In the lab, unstrained CdTe (wurtzite, P63mc) shows a = 4.572 Å and a density of 5.9 g/cm³ (300 K). Calculations on wurtzite CdTe ([0001] axis strained uniaxially by -1%) with PBE yield a lattice constant a of 4.689 Å, a lattice parameter c of 7.589 Å, a ρ of 5.517 g/cc, an average distance from each atom to its closest neighbor of 2.861 Å, a minimum first-shell distance around Te of 2.861 Å and a maximum first-shell bond length around tellurium of 2.863 Å.
With PBEsol, we obtain for tetragonal YBiSbO₄Br in I4/mmm (-0.75% equibiaxial strain in (001)) a lattice constant a of 5.360 Å, a lattice parameter c of 18.07 Å, a ρ of 7.209 g/cc, an average distance from each atom to its closest neighbor of 2.312 Å, a minimum first-shell distance around Y of 2.346 Å and a maximum first-shell bond length around yttrium of 2.346 Å.
Calculations on La2NiSnO6 in P21/c (spins ferromagnetic) with PBE yield a lattice constant a of 5.655 Å, a b of 5.821 Å, a lattice parameter c of 9.808 Å, a ρ of 6.896 g/cc, an average distance from each atom to its closest neighbor of 2.156 Å and a β (conventional cell) of 124.7 °.
With PBEsol, we obtain for orthorhombic ordered Hf₀.₂₅Zr₀.₂₅Ti₀.₅O₂ in Pmm2 (at 7.5 GPa) a lattice constant a of 3.430 Å, a b of 3.460 Å, a lattice parameter c of 10.07 Å, a ρ of 6.856 g/cc, an average distance from each atom to its closest neighbor of 1.975 Å and a minimum first-shell distance around Hf of 2.005 Å.
With PBEsol, we obtain for orthorhombic Ni₃Au in Imm2 (+1% equibiaxial strain in (010)) a lattice constant a of 2.694 Å, a b of 8.343 Å, a lattice parameter c of 4.387 Å, a ρ of 12.57 g/cc, an average distance from each atom to its closest neighbor of 2.490 Å and a minimum first-shell distance around Au of 2.560 Å.
Calculations on orthorhombic PdPtSTe in Pmm2 with PBEsol yield a lattice constant a of 3.695 Å, a b of 3.705 Å, a lattice parameter c of 6.448 Å, a ρ of 8.678 g/cc and an average distance from each atom to its closest neighbor of 2.408 Å.
With LDA, we obtain for hexagonal IrPd₃ in P-6m2 (at 2 GPa) a lattice constant a of 2.696 Å, a lattice parameter c of 17.73 Å, a ρ of 15.22 g/cc and an average distance from each atom to its closest neighbor of 2.688 Å.
Calculations on Zr2In3Al3 in P-4m2 (+1.5% uniaxial strain along [001]) with PBE yield a lattice constant a of 4.279 Å, a lattice parameter c of 8.765 Å, a ρ of 6.290 g/cc, an average distance from each atom to its closest neighbor of 3.017 Å, a minimum first-shell distance around Zr of 3.010 Å and a maximum first-shell bond length around zirconium of 3.116 Å.
Calculations on AgScOSe in Pmm2 (at 2 GPa) with PBE+D3(BJ) yield a lattice constant a of 3.137 Å, a b of 4.750 Å, a lattice parameter c of 6.361 Å, a ρ of 4.341 g/cc, an average distance from each atom to its closest neighbor of 2.213 Å and a ⟨d⟩ from the Sc site to its 2 NNs of 1.889 Å.
In experiments on unstrained Zr2Ni (I4/mcm), the density is 7.234 g/cm³ (single crystal, 293 K). In experiments on unstrained Zr2Ni (I4/mcm), a = 6.509, c = 5.259 Å (303 K, powder XRD). With LDA, we obtain for Zr2Ni in I4/mcm (+2.4% biaxial strain in the (001) plane) a lattice constant a of 6.521 Å, a lattice parameter c of 4.961 Å, a ρ of 7.594 g/cc, an average distance from each atom to its closest neighbor of 2.654 Å, a minimum first-shell distance around Zr of 2.741 Å and a maximum first-shell bond length around zirconium of 3.457 Å.
With PBEsol, we obtain for ScAlN2 in P4/mmm a lattice constant a of 3.034 Å, a lattice parameter c of 4.310 Å, a ρ of 4.185 g/cc, an average distance from each atom to its closest neighbor of 2.145 Å, a minimum first-shell distance around Sc of 2.145 Å and a maximum first-shell bond length around scandium of 2.155 Å.
Experimentally, unstrained NbN (WC type, P-6m2) has a = 2.95, c = 2.772 Å (N-deficient, NbN0.80-NbN0.90). Experimentally, unstrained NbN (cubic, Fm-3m) has a density of 8310 kg/m³. With PBEsol, we obtain for WC-type NbN ([1-100] axis strained uniaxially by +1%) a lattice constant a of 2.954 Å, a lattice parameter c of 2.852 Å, a ρ of 8.294 g/cc, an average distance from each atom to its closest neighbor of 2.216 Å, a minimum first-shell distance around N of 2.216 Å and a maximum first-shell bond length around nitrogen of 2.224 Å.